DFT results

We ran PET-OMat-S (machine-learned potential) on PtNi3 in R-3m, #166 (remark: without LO-TO splitting) and found that its ω_max(Γ) is 280 cm-1.
When HfSeH2 in R-3m, #166 (under biaxial strain of -3% in the (0001) plane) is calculated with rVV10 (remark: without LO-TO splitting), the ω_max(Γ) is 1446 cm-1.
We ran DFT (PBEsol) on Pb2TiNbO6 in P4/mmm, #123 (remark: without LO-TO splitting) and found that its ω_max(Γ) is 631 cm-1.
We ran DFT (PBEsol) on LiAgSO4 in I-4, #82 (remark: without LO-TO splitting) and found that its ω_max(Γ) is 1063 cm-1.
When Cs2LiAlF6 in P-3m1 (on the lattice of Cs2LiRhF6) is calculated with DFT (r2SCAN) (remark: without LO-TO splitting), the ω_max(Γ) is 650 cm-1.
When ordered Ga0.25Al0.75As0.25Sb0.75 in Amm2, #38 (P = 2 GPa) is calculated with PET-OMAD-S (machine-learned potential) (remark: without LO-TO splitting), the ω_max(Γ) is 359 cm-1.
When ordered Ge0.5Si0.5O2 in Cmmm, #65 is calculated with DFT (PBEsol) (remark: without LO-TO splitting), the ω_max(Γ) is 871 cm-1.
We ran DFT (r2SCAN) on Pb3SnSTe3 in R3m (-1% uniaxial strain along [0001]) (remark: without LO-TO splitting) and found that its ω_max(Γ) is 183 cm-1.
When GePbSi2C3Sn in Cm is calculated with DFT (r2SCAN) (remark: without LO-TO splitting), the ω_max(Γ) is 731 cm-1.
We ran DFT (PBEsol) on MnGaSi in I4/mmm, #139 (remark: without LO-TO splitting) and found that its ω_max(Γ) is 462 cm-1.
We ran DFT (PBEsol) on Ca3La3AlGa2Si3 in C2, #5 (remark: without LO-TO splitting) and found that its ω_max(Γ) is 337 cm-1.
We ran DFT (PBEsol) on LaLuSe3 in Pnma (remark: without LO-TO splitting) and found that its ω_max(Γ) is 206 cm-1.
When SbPO2F6 in P-1, #2 is calculated with r²SCAN+D3(BJ) (remark: without LO-TO splitting), the ω_max(Γ) is 1212 cm-1.
When SnHfSiGeO7 in P1 (-1.2% uniaxial strain along [001]) is calculated with DFT (PBEsol) (remark: without LO-TO splitting), the ω_max(Γ) is 918 cm-1.
When BaCaNb2B8 in Immm is calculated with DFT (r2SCAN) (remark: without LO-TO splitting), the ω_max(Γ) is 798 cm-1.
When WTi4C5 in P-6m2, #187 is calculated with MACE-MPA-0 (machine-learned potential) (remark: without LO-TO splitting), the ω_max(Γ) is 612 cm-1.
We ran HSE12s on Cd3SbClI2 in Pm, #6 (remark: without LO-TO splitting) and found that its ω_max(Γ) is 196 cm-1.
When Mo8CrW in P-1, #2 is calculated with DFT (r2SCAN) (remark: without LO-TO splitting), the ω_max(Γ) is 274 cm-1.
When LaRhAs in P63/mmc is calculated with rev-vdW-DF2 (remark: without LO-TO splitting), the ω_max(Γ) is 228 cm-1.
When YPdCdGe2 in I-4m2, #119 is calculated with DFT (PBEsol) (remark: without LO-TO splitting), the ω_max(Γ) is 284 cm-1.
As measured, unstrained Se (trigonal, P3121) has a highest zone-centre phonon of 237 cm⁻¹ (A1 mode, Raman scattering). When trigonal Se in P3121 (+0.75% uniaxial strain along [1-100]) is calculated with optB88-vdW (remark: doubtful: it relaxed to a cell whose proportions differ from the given one's by over 8%; without LO-TO splitting), the ω_max(Γ) is 199 cm-1.
We ran DFT (r2SCAN) on Ca2MgTe3 in Cc, #9 (remark: without LO-TO splitting) and found that its ω_max(Γ) is 242 cm-1.
We ran DFT (PBEsol) on Ti10CdIn in C2/m, #12 (uniaxial strain ∥ [100]: -1%) (remark: without LO-TO splitting) and found that its ω_max(Γ) is 259 cm-1.
When BiNbO4 (Pnna) is measured, the highest zone-centre phonon is 894 cm⁻¹ (powder, Raman scattering at room temperature). When BiNbO4 in Cmc21, #36 is calculated with MACE-MPA-0+D3(BJ) (machine-learned potential) (remark: without LO-TO splitting), the ω_max(Γ) is 826 cm-1.
When Pb3ZnSe4 in I-42m, #121 (same cell size and shape as Hg3ZnSe4) is calculated with DFT (r2SCAN) (remark: without LO-TO splitting), the ω_max(Γ) is 271 cm-1.
We ran rVV10 on Hf2TiS3Se3 in P3m1, #156 (remark: without LO-TO splitting) and found that its ω_max(Γ) is 314 cm-1.
We ran vdW-DF-cx on 1T-NbSe2 in P-3m1 (remark: without LO-TO splitting) and found that its ω_max(Γ) is 308 cm-1.
Measurements on unstrained AlAs (zinc blende, F-43m) find a highest zone-centre phonon of 363 cm⁻¹ (Raman). We ran DFT (r2SCAN) on zincblende AlAs (under biaxial strain of +1.5% in the (001) plane) (remark: without LO-TO splitting) and found that its ω_max(Γ) is 353 cm-1.
When alpha′-Ag3In (+5.4% shear, axes [110] and [001]) is calculated with DFT (PBEsol) (remark: without LO-TO splitting), the ω_max(Γ) is 165 cm-1.
We ran DFT (r2SCAN) on InGa2Al3Sb6 in P3m1, #156 (remark: without LO-TO splitting) and found that its ω_max(Γ) is 327 cm-1.
When InGa6N7 in R3m, #160 is calculated with DFT (PBEsol) (remark: without LO-TO splitting), the ω_max(Γ) is 724 cm-1.
We ran hybrid DFT (HSE06) on LaZrAu2Ge2 in P-3m1, #164 (remark: without LO-TO splitting) and found that its ω_max(Γ) is 198 cm-1.